Calculated properties

formula; space group; system; functional; result; measured
wurtzite aluminum arsenide; P63mc; -; PBE0; calculated smallest direct gap 3.158 eV; AlAs (F-43m): smallest direct gap 3.02 eV (at room temperature)
trigonal ZrAl2SrO6; P-3m1; -; MACE-MPA-0 (machine-learned potential); frequency of the lowest Γ-point optical mode (negative values denote imaginary frequencies) 95.36 cm-1; -
trigonal AlGaSb2; P3m1; -; PBE0; calculated smallest direct gap 1.256 eV; -
rhombohedral IGZO; R3m; -; GGA-PBE; CBM effective mass 0.18 m0; InGaZnO4 (R-3m): electron mass 0.2 m_e (Seebeck coefficient against carrier density)
trigonal SnHfS2Se2; P3m1; -; PBE+D3(BJ); "unit-cell edge length a 3.706 Å; cell parameter along the c axis 11.89 Å; ρ 6.095 g cm⁻³; mean distance to the closest neighbouring atom 2.610 Å; minimum first-shell distance around S 2.546 Å; longest S bond length in the first coordination shell 2.598 Å"; -
monoclinic GaInO3; Cm; +2% uniaxial strain parallel to [010]; PET-MAD-S 1.6 (machine-learned potential); atomic volume 12 A^3/atom; unstrained GaInO3 (P63/mmc): volume 11.42 Å³/atom (diffraction)
rhombohedral Al3InO6; R3; -; HSE; calculated smallest direct gap 5.303 eV; -
ReWSe4; -; two-dimensional (2D) nanosheet; r²SCAN; "unit-cell edge length a 3.303 Å; b-axis lattice constant 5.882 Å; mean distance to the closest neighbouring atom 2.522 Å; geometric thickness (center to center of the outermost atoms) 3.698 Å; minimum first-shell distance around Re 2.499 Å; longest Re bond length in the first coordination shell 2.792 Å"; -